First-principles data

| Formula | Symmetry | System | Method | Result | experiment |
|---|---|---|---|---|---|
| InIrS4 | P2/m | - | r2SCAN meta-GGA | harmonic mean of the directional hole effective masses 0.702 m_0; modulus of rigidity (Hill average) 40.43 GPa; Young's modulus E in the Hill approximation 101.9 GPa; Voigt-Reuss-Hill Poisson ratio ν_VRH 0.261; aggregate compressional wave velocity V_P 4.494 km s⁻¹ | - |
| FeCuBr2I2 | P1 | - | DFT (PBEsol) | harmonic mean of the directional hole effective masses 1.194 m_0; modulus of rigidity (Hill average) 6.45 GPa; Young's modulus E in the Hill approximation 15.48 GPa; largest local spin magnetic moment μ_spin 3.468 μB; Voigt-Reuss-Hill Poisson ratio ν_VRH 0.201; aggregate compressional wave velocity V_P 1.912 km s⁻¹ | - |
| AlWO4 | Cmmm | uniaxial strain ∥ [010]: -1.5% | DFT (PBEsol) | mean atomic volume 9.8 Å³ per atom | unstrained AlWO4 (C2/m): volume = 9.78 Å³/atom (diffraction) |
| MgCoIr2B | P4/mmm | - | r2SCAN meta-GGA | calculated E_g 0.00 eV | - |